Calculated properties

According to r2SCAN+rVV10, ZrNF in R-3m has a calculated energy gap of 2.43 eV.
According to DFT-r2SCAN, KInI₂ (potassium indium iodide) in P4/mmm has a calculated energy gap of 2.35 eV.
According to DFT-r2SCAN, A15 Nb₃Te has a calculated energy gap of 0.00 eV. Measurements on Nb3Te (Pm-3n) find a band gap of 0 eV (A15, a metal, no gap).
At the r2SCAN+rVV10 level, MoTeO₅ in P2₁ shows a calculated energy gap of 2.49 eV.
According to DFT-HSE06, Ba₂ZnF₆ (barium zinc fluoride) in I4/mmm has a calculated energy gap of 7.41 eV.
At the DFT-HSE06 level, TiClF₃ in I4mm shows a calculated energy gap of 2.90 eV.
According to DFT-r2SCAN, ZrBe₁₃ intermetallic in Fm-3c has a calculated energy gap of 0.00 eV. When ZrBe13 (Fm-3c) is measured, the band gap is 0 eV (a metal, no gap).
According to DFT-HSE06, Ba₂CrSe₂Br₂ in I4/mmm has a calculated energy gap of 2.24 eV.
According to DFT-r2SCAN, Hg₆TlIn₄ intermetallic in P4/mmm has a calculated energy gap of 0.00 eV.
According to DFT-HSE06, defect chalcopyrite ZnGa2Se4 in I-4 has a calculated energy gap of 2.57 eV. Experimentally, it has a band gap of 2.2 eV (defect chalcopyrite, 298 K, approximate).
At the DFT-HSE06 level, Rb2TlSn3F9 in P3c1 shows a calculated energy gap of 4.45 eV.
According to DFT-r2SCAN, KPtH₂ (potassium platinum hydride) in P4/mmm has a calculated energy gap of 0.00 eV.
According to DFT-HSE06, Pb₂GeCl₆ in P2₁/c has a calculated energy gap of 4.49 eV.
At the DFT-HSE06 level, LuHS in P6₃/mmc shows a calculated energy gap of 2.83 eV.
According to DFT-HSE06, AuAlGeSe4 in Pc has a calculated energy gap of 2.18 eV.
According to DFT-HSE06, magnesium phosphide in P-3m1 has a calculated energy gap of 1.86 eV. Experimentally, Mg3P2 (Ia-3) has a band gap of 1.6 eV (approximate value).
At the DFT-PBEsol level, LiCdGa intermetallic in Pnma shows a calculated energy gap of 0.00 eV.
At the DFT-r2SCAN level, AlZrF₇ (aluminum zirconium fluoride) in Cmme shows a calculated energy gap of 6.18 eV.
At the DFT-HSE06 level, SrLu₂Po₄ in P2/m shows a calculated energy gap of 1.07 eV.
At the DD-RSH-CAM with spin-orbit coupling level, Ruddlesden-Popper Ba2PbO4 in I4/mmm shows a calculated energy gap of 3.49 eV. In the lab, it shows a band gap of 1.7 eV (tetragonal, powder).
At the DFT-HSE06 level, zinc selenite in Pnma shows a calculated energy gap of 5.15 eV.
At the DD-r2SCANH with spin-orbit coupling level, La2OSeF2 in R-3m shows a calculated energy gap of 4.35 eV.
At the DFT-HSE06 level, lithium fluorosilicate in P321 shows a calculated energy gap of 11.03 eV.
According to DFT-HSE06, NaHf₂N₃ (sodium hafnium nitride) in Immm has a calculated energy gap of 1.82 eV.